formula	space group	system	measured	functional	remark	result
AgZn5	P-62m	-	-	DFT-r2SCAN	-	resistivity from phonons at 300 K (in the basal plane) 7.872 μΩ cm; resistivity from phonons at 300 K (along c) 4.120 μΩ cm; electron-phonon coupling constant λ 0.241; electrons' mean free path at 300 K 24.93 nm
rhombohedral BaAuZn₂ intermetallic	R3m	on the lattice of BaCuZn2	-	DFT-r2SCAN	-	resistivity from phonons at 300 K (in the basal plane) 18.73 μΩ cm; resistivity from phonons at 300 K (along c) 103.4 μΩ cm; electron-phonon coupling constant λ 0.661; electrons' mean free path at 300 K 5.563 nm
hexagonal hafnium indium nitride Hf₂InN	P6₃/mmc	-	-	DFT-r2SCAN	-	resistivity from phonons at 300 K (in the basal plane) 22.20 μΩ cm; resistivity from phonons at 300 K (along c) 28.22 μΩ cm; electron-phonon coupling constant λ 0.373; electrons' mean free path at 300 K 7.640 nm
V4MoAl	P4/mmm	-	-	DFT-r2SCAN	-	resistivity from phonons at 300 K (in the basal plane) 29.81 μΩ cm; resistivity from phonons at 300 K (along c) 53.55 μΩ cm; electron-phonon coupling constant λ 0.481; electrons' mean free path at 300 K 3.983 nm
tetragonal SrAg₅In intermetallic	I-4m2	-	-	DFT-r2SCAN	-	resistivity from phonons at 300 K (in the basal plane) 16.70 μΩ cm; resistivity from phonons at 300 K (along c) 19.81 μΩ cm; electron-phonon coupling constant λ 0.344; electrons' mean free path at 300 K 10.54 nm
Ti3MoAl2	P-3m1	-	-	DFT-r2SCAN	doubtful	resistivity from phonons at 300 K (in the basal plane) 60.69 μΩ cm; resistivity from phonons at 300 K (along c) 65.76 μΩ cm; electron-phonon coupling constant λ 0.166; electrons' mean free path at 300 K 8.474 nm
tetragonal strontium scandium arsenide SrScAs	P4/nmm	-	-	DFT-r2SCAN	doubtful	resistivity from phonons at 300 K (in the basal plane) 80.65 μΩ cm; resistivity from phonons at 300 K (along c) 60.39 μΩ cm; electron-phonon coupling constant λ 0.256; electrons' mean free path at 300 K 5.711 nm
Y3Si2	P4/mbm	on the lattice of Sc3Si2	-	DFT-r2SCAN	-	resistivity from phonons at 300 K (in the basal plane) 89.95 μΩ cm; resistivity from phonons at 300 K (along c) 83.98 μΩ cm; electron-phonon coupling constant λ 0.622; electrons' mean free path at 300 K 2.259 nm
tetragonal BaSrCu intermetallic	I4mm	-	-	DFT-r2SCAN	-	resistivity from phonons at 300 K (in the basal plane) 49.95 μΩ cm; resistivity from phonons at 300 K (along c) 46.50 μΩ cm; electron-phonon coupling constant λ 0.504; electrons' mean free path at 300 K 4.508 nm
tetragonal AgY₂ intermetallic	P4/mmm	-	-	DFT-r2SCAN	-	resistivity from phonons at 300 K (in the basal plane) 38.48 μΩ cm; resistivity from phonons at 300 K (along c) 135.9 μΩ cm; electron-phonon coupling constant λ 0.509; electrons' mean free path at 300 K 3.167 nm
AlB2-type TiB2	P6/mmm	-	resistivity = 7.4 μΩ cm (polycrystal, 99% dense, 298 K, four-point ac impedance), resistivity = 6.5 μΩ cm (single crystal, along c, 293 K)	DFT-r2SCAN	doubtful: two programs disagree under PBEsol	resistivity from phonons at 300 K (in the basal plane) 6.274 μΩ cm; resistivity from phonons at 300 K (along c) 7.923 μΩ cm
hexagonal tricopper antimonide	P6₃/mmc	-	-	DFT-r2SCAN	-	resistivity from phonons at 300 K (in the basal plane) 20.41 μΩ cm; resistivity from phonons at 300 K (along c) 15.35 μΩ cm; electron-phonon coupling constant λ 0.395; electrons' mean free path at 300 K 8.729 nm
tetragonal TiRu₅Al₄ intermetallic	P4/mmm	-	-	DFT-r2SCAN	-	resistivity from phonons at 300 K (in the basal plane) 10.11 μΩ cm; resistivity from phonons at 300 K (along c) 23.86 μΩ cm; electron-phonon coupling constant λ 0.364; electrons' mean free path at 300 K 7.650 nm
La3O2S	P-3m1	-	-	DFT-r2SCAN	-	resistivity from phonons at 300 K (in the basal plane) 50.57 μΩ cm; resistivity from phonons at 300 K (along c) 29.25 μΩ cm; electron-phonon coupling constant λ 0.592; electrons' mean free path at 300 K 5.005 nm
tetragonal Ru₂CaSiGe	I4mm	on the lattice of CaCo2SiGe	-	DFT-PBEsol	-	resistivity from phonons at 300 K (in the basal plane) 17.66 μΩ cm; resistivity from phonons at 300 K (along c) 29.42 μΩ cm; electron-phonon coupling constant λ 0.410; electrons' mean free path at 300 K 5.338 nm
Cu3Pt	I4/mmm	-	Cu3Pt (Fm-3m): resistivity = 1.8 μΩ cm (298 K, disordered, phonon part only); Cu3Pt (disordered fcc (A1), Fm-3m): resistivity = 1.8 μΩ cm (298 K, phonon part only, residual resistivity subtracted)	DFT-r2SCAN	-	resistivity from phonons at 300 K (in the basal plane) 2.884 μΩ cm; resistivity from phonons at 300 K (along c) 2.562 μΩ cm; electron-phonon coupling constant λ 0.107; electrons' mean free path at 300 K 36.04 nm
rhombohedral Ca₂Mg₃Al intermetallic	R-3m	-	-	DFT-r2SCAN	-	resistivity from phonons at 300 K (in the basal plane) 17.05 μΩ cm; resistivity from phonons at 300 K (along c) 12.17 μΩ cm; electron-phonon coupling constant λ 0.311; electrons' mean free path at 300 K 10.08 nm
WC-type vanadium nitride	-	-	VN (Fm-3m): resistivity = 85.9 μΩ cm, electron–phonon coupling constant = 0.54 (by McMillan's formula, Coulomb parameter 0.11); VN (cubic (A1), Fm-3m): resistivity = 86 μΩ cm	DFT-PBEsol	doubtful	resistivity from phonons at 300 K (in the basal plane) 18.70 μΩ cm; resistivity from phonons at 300 K (along c) 19.54 μΩ cm; electron-phonon coupling constant λ 0.076; electrons' mean free path at 300 K 31.20 nm
trigonal hafnium niobium vanadium nitride HfNb₂VN₄	P3m1	-	-	DFT-r2SCAN	-	resistivity from phonons at 300 K (in the basal plane) 27.59 μΩ cm; resistivity from phonons at 300 K (along c) 286.7 μΩ cm; electron-phonon coupling constant λ 0.269; electrons' mean free path at 300 K 8.183 nm
Y2GaTe	R-3m	-	-	DFT-r2SCAN	-	resistivity from phonons at 300 K (in the basal plane) 36.94 μΩ cm; resistivity from phonons at 300 K (along c) 100.5 μΩ cm; electron-phonon coupling constant λ 0.381; electrons' mean free path at 300 K 5.973 nm
CaZnGe	P63/mmc	-	-	DFT-PBEsol	doubtful	resistivity from phonons at 300 K (in the basal plane) 49.87 μΩ cm; resistivity from phonons at 300 K (along c) 213.3 μΩ cm; electron-phonon coupling constant λ 0.218; electrons' mean free path at 300 K 21.49 nm
hexagonal yttrium copper zinc silicide Y₃CuZn₃Si₂	P-62m	-	-	DFT-r2SCAN	-	resistivity from phonons at 300 K (in the basal plane) 56.76 μΩ cm; resistivity from phonons at 300 K (along c) 23.85 μΩ cm; electron-phonon coupling constant λ 0.206; electrons' mean free path at 300 K 9.067 nm
MgYCu2Ga2	P-3m1	on the lattice of MgYIr2Ga2	-	DFT-PBEsol	-	resistivity from phonons at 300 K (in the basal plane) 21.20 μΩ cm; resistivity from phonons at 300 K (along c) 18.40 μΩ cm; electron-phonon coupling constant λ 0.527; electrons' mean free path at 300 K 5.995 nm
Lu3Zn2Ga	P4/mmm	-	-	DFT-r2SCAN	-	resistivity from phonons at 300 K (in the basal plane) 28.25 μΩ cm; resistivity from phonons at 300 K (along c) 30.20 μΩ cm; electron-phonon coupling constant λ 0.378; electrons' mean free path at 300 K 5.431 nm